At the PBEsol level, BrCl5PtTl2 (100) [I4mm, tetragonal] (13.8 Å thin film) shows a calculated minimum direct energy gap of 1.422 eV.

According to HSE06, CaHPZn (11-20) [P63mc, hexagonal] (7.9 Å thin film) has a calculated minimum direct energy gap of 2.353 eV.

At the optB88-vdW level, S2Se2SnTi (110) [Imm2, orthorhombic] (15.3 Å thin film) shows a calculated minimum direct energy gap of 0.291 eV.

At the PBEsol level, the (100) facet of silver aluminium sulfide (AgAlS2) [Pna21, orthorhombic] (16.4 Å thin film) shows a calculated minimum direct energy gap of 1.673 eV. Measurements on bulk AgAlS2 (I-42d) find a band gap of 3.13 eV (single crystal, room-temperature gap).

According to TPSS, a 2D slab of GaSe2 [P-1, triclinic] (number of layers: 2) has a calculated minimum direct energy gap of 0.707 eV.

According to r²SCAN, GaMgNO (100) [Pca21, orthorhombic] (5.6 Å thin film) has a calculated minimum direct energy gap of 2.265 eV.

According to HSE06, the (010) surface of CsInBr3 [P-1] (22.5 Å film) has a calculated minimum direct energy gap of 3.707 eV.

According to HSE06, BaCaPb (101) [P4/nmm, tetragonal] (13.3 Å thin film) (remark: doubtful: the gap is so narrow that the bands may be crossed or inverted) has a calculated minimum direct energy gap of 0.236 eV.

According to HISS, a (110) film of RbK4F5 (about 11 Å thick ({321} on the underlying cubic axes), with Tl for the outermost K) has a calculated minimum direct energy gap of 6.299 eV.

According to PBEsol, BaMgSi [Pnma, orthorhombic] (remark: doubtful: the gap is so narrow that the bands may be crossed or inverted) has a calculated minimum direct energy gap of 0.060 eV.

At the MS1 level, O6SbScSr2 [P21/c, monoclinic] shows a calculated minimum direct energy gap of 4.510 eV.

At the N12 level, AlIn4P4Sb [Imm2, orthorhombic] shows a calculated minimum direct energy gap of 0.390 eV.

At the mBEEF level, BiGaO3 [P21/c, monoclinic] shows a calculated minimum direct energy gap of 3.535 eV.

According to HSE06, Ge2Si3Sn [I-4m2, tetragonal] has a calculated minimum direct energy gap of 0.740 eV.

At the TASK level, AlGaSe4Sr (100) [P4/nbm, tetragonal] (7.7 Å thin film) shows a calculated minimum direct energy gap of 3.583 eV.

At the HSE06+D3 level, a sheet of CuAlTe2 [Pm] (3 layers) shows a calculated minimum direct energy gap of 1.597 eV. When bulk CuAlTe2 (I-42d) is measured, the band gap is 2.06 eV.

According to PBEsol, Ge3Sn (110) [Pmm2, orthorhombic] (10.6 Å layer with hydrogen surface passivation) has a calculated minimum direct energy gap of 0.863 eV.

According to HSE06, CsK2CdF5 [Immm] has a calculated minimum direct energy gap of 6.565 eV.

At the HSE12s level, a 2D slab of Mo2S3Te [C2/m, monoclinic] (1 monolayer) shows a calculated minimum direct energy gap of 1.926 eV and a reciprocal of the direction-averaged inverse hole effective mass of 0.594 m₀.

At the r²SCAN+rVV10 level, Pb6S5Te (110) [P2/m, monoclinic] (7.3 Å thin film) shows a calculated minimum direct energy gap of 1.360 eV.

According to HSE06, the (100) surface of Sr2MgBi2 [Cmc21] (7.3 Å film) has a calculated minimum direct energy gap of 0.471 eV.

According to HSE06, AgIIn2Te3 (010) [Cm, monoclinic] (8.9 Å thin film) has a calculated minimum direct energy gap of 1.413 eV.

At the HSE06 level, AlGa2Li3O6 (010) [Cm, monoclinic] (13.8 Å thin film) shows a calculated minimum direct energy gap of 3.297 eV.

At the HISS level, the (101) surface of Rb4SSe [P4/mmm] (13.5 Å film) shows a calculated minimum direct energy gap of 2.844 eV.